Computed values

formula, symmetry, case, theory, remark, result, measured
polar Pca2₁ Hf0.5Zr0.5O2 containing Lu on 6.25% of cation sites together with compensating O-site vacancies on 1.56% of O sites, -, "(111) film at +2% biaxial strain, one quasi-random Hf15Zr15Lu2O63 cell", r²SCAN+rVV10, not checked against measurements, unit-cell parameter a 5.297 Å; cell parameter b 5.092 Å; unit-cell edge c 5.121 Å, -
planar-constrained hexagonal h-AlN with 12.5% of the cations replaced by Mg and 12.5% by Sn, -, "stress-free, one quasi-random Al36Mg6Sn6N48 cell", DFT (LDA), not checked against measurements, unit-cell parameter a 3.351 Å; unit-cell edge c 4.257 Å, -
BaOs2P2, I4/mmm, -, DFT-r2SCAN, -, a-axis lattice constant 4.052 Å; unit-cell edge length c 12.277 Å, -
wurtzite GaN with Sc on 41.7% of the cation sites, -, "(0001) film at -3% biaxial strain, one quasi-random Ga28Sc20N48 cell", DFT (LDA), not checked against measurements, unit-cell parameter a 3.204 Å; unit-cell edge c 5.310 Å, -
"Si-doped Pca21 ZrO2, 6.25% of cation sites, with (010)-layered dopants occupying adjacent cation planes in sequence", -, "stress-free, Zr30Si2O64 cell", DFT-PBEsol, not checked against measurements, unit-cell parameter a 5.266 Å; cell parameter b 5.027 Å; unit-cell edge c 5.064 Å, -
polar Pca2₁ ZrO2 containing Gd on 18.8% of cation sites together with compensating O-site vacancies on 4.69% of O sites, -, "stress-free, one quasi-random Zr26Gd6O61 cell", DFT-PBEsol, not checked against measurements; the polar phase is strongly distorted; a more distorted form of the stress-free polar phase is lower, unit-cell parameter a 5.239 Å; cell parameter b 5.131 Å; unit-cell edge c 5.163 Å, -
wurtzite GaN containing 4.17 at.% dysprosium relative to total cations, -, "stress-free, one quasi-random Ga46Dy2N48 cell", DFT (LDA), not checked against measurements, unit-cell parameter a 3.177 Å; unit-cell edge c 5.164 Å, -
polar orthorhombic (Pca21) HfO2 with Y on 6.25% of the cation sites and Ta on 6.25% of the cation sites, -, "(001) film at +2% biaxial strain, one quasi-random Hf28Y2Ta2O64 cell", DFT-r2SCAN, not checked against measurements, unit-cell parameter a 5.360 Å; cell parameter b 5.143 Å; unit-cell edge c 5.019 Å, -
zinc blende GaN doped with 6.25% B on the cation sites, -, "stress-free, one quasi-random Ga45B3N48 cell", DFT-r2SCAN, not checked against measurements, unit-cell parameter a 4.444 Å, -
ZB AlN containing 8.33% magnesium and 8.33% titanium (cation basis), -, "stress-free, one quasi-random Al40Mg4Ti4N48 cell", DFT-r2SCAN, not checked against measurements, unit-cell parameter a 4.415 Å, -
oxygen-deficient Al-doped rutile TiO2 (2 Ti-site Al and 1 O vacancy in 8 f.u.), -, "lowest arrangement found, (100) film at -2% biaxial strain, space group P1, the ideal rutile cell's axes", DFT-PBEsol, not checked against measurements, cell parameter a 4.657 Å; unit-cell edge length b 4.458 Å; cell parameter along the c axis 2.889 Å; V_cell/Z 29.97 Å3; largest absolute difference between a cell angle and 90° 1.8 °, -
polar orthorhombic (Pca21) HfO2 with Mg on 6.25% of the cation sites and compensating vacancies on 3.12% of the O sites, -, "(111) film at 0% biaxial strain, one quasi-random Hf30Mg2O62 cell", DFT (LDA), not checked against measurements, unit-cell parameter a 5.166 Å; cell parameter b 4.986 Å; unit-cell edge c 5.001 Å, -
zinc blende GaN doped with 25% Yb on the cation sites, -, "stress-free, one quasi-random Ga36Yb12N48 cell", DFT-r2SCAN, not checked against measurements, unit-cell parameter a 4.661 Å, -
perovskite NaTaO3, -, "stress-free, space group Pnma, pseudocubic axes a ≤ b ≤ c", DFT (LDA), this method missed its lab check, cell parameter a 3.845 Å; unit-cell edge length b 3.845 Å; cell parameter along the c axis 3.849 Å; V_cell/Z 56.91 Å3, -
wurtzite-structure AlN containing 12.5 at.% zinc and 12.5 at.% germanium relative to total cations, -, "stress-free, one quasi-random Al36Zn6Ge6N48 cell", r²SCAN+rVV10, not checked against measurements, unit-cell parameter a 3.124 Å; unit-cell edge c 5.037 Å, -
Ba-substituted perovskite SrTiO3 (4 Ba on Sr sites per 8 formula units), -, "one quasi-random cell, (001) film at -1% biaxial strain, space group P42mc, pseudocubic axes a ≤ b", DFT (LDA), not checked against measurements; for one orientation of the dopants, cell parameter a 3.862 Å; unit-cell edge length b 3.862 Å; cell parameter along the c axis 3.950 Å; V_cell/Z 58.92 Å3; average inter-octahedral bond angle at the shared anions 174.7 °, -
Zr-substituted perovskite SrTiO3 (1 Zr on Ti sites per 4 formula units), -, "(111) film at -2% biaxial strain, space group P1, pseudocubic axes a ≤ b ≤ c", DFT (LDA), not checked against measurements; for one orientation of the dopants, cell parameter a 3.856 Å; unit-cell edge length b 3.873 Å; cell parameter along the c axis 3.902 Å; V_cell/Z 58.23 Å3; average inter-octahedral bond angle at the shared anions 164.6 °; largest absolute difference between a cell angle and 90° 1.7 °, -
random zinc-blende GaAs0.75Sb0.25 alloy, -, -, DFT-r2SCAN, -, a-axis lattice parameter 5.783 Å; As-Ga bond length (average) 2.471 Å; Ga-Sb bond length (average) 2.612 Å, -
YCuAs2, P4/nmm, -, DFT-r2SCAN, -, a-axis lattice constant 3.884 Å; unit-cell edge length c 9.920 Å, "a = 3.888, c = 9.881 Å (293 K, diffraction)"
zinc blende Al0.83Sc0.17N doped with 16.7% La on the cation sites, -, "stress-free, one quasi-random Al32Sc8La8N48 cell", DFT-r2SCAN, not checked against measurements, unit-cell parameter a 4.645 Å, -
rutile TiO2 with 2 Ga for Ti and 1 O vacancy in 8 formula units, -, "lowest arrangement found, (110) film clamped to the lattice of IrO2, space group P1, the ideal rutile cell's axes a ≤ b", DFT (LDA), not checked against measurements; for one orientation of the dopants, cell parameter a 4.430 Å; unit-cell edge length b 4.449 Å; cell parameter along the c axis 3.140 Å; V_cell/Z 30.93 Å3; largest absolute difference between a cell angle and 90° 1.8 °, -
wurtzite-structure AlN containing 16.7 at.% magnesium and 16.7 at.% zirconium relative to total cations, -, "(0001) film at -3% biaxial strain, one quasi-random Al32Mg8Zr8N48 cell", DFT-r2SCAN, not checked against measurements, unit-cell parameter a 3.149 Å; unit-cell edge c 5.190 Å, -
wurtzite Al0.67Sc0.33N in which Be replaces 12.5% of the cations and 4.17% of the N sites are left vacant for charge compensation, -, "stress-free, one quasi-random Al26Sc16Be6N46 cell", DFT (LDA), not checked against measurements, unit-cell parameter a 3.258 Å; unit-cell edge c 4.757 Å, -
wurtzite-structure AlN containing 8.33 at.% lithium and 16.7 at.% hafnium relative to total cations, -, "stress-free, one quasi-random Al36Hf8Li4N48 cell", r²SCAN+rVV10, not checked against measurements, unit-cell parameter a 3.208 Å; unit-cell edge c 4.992 Å, -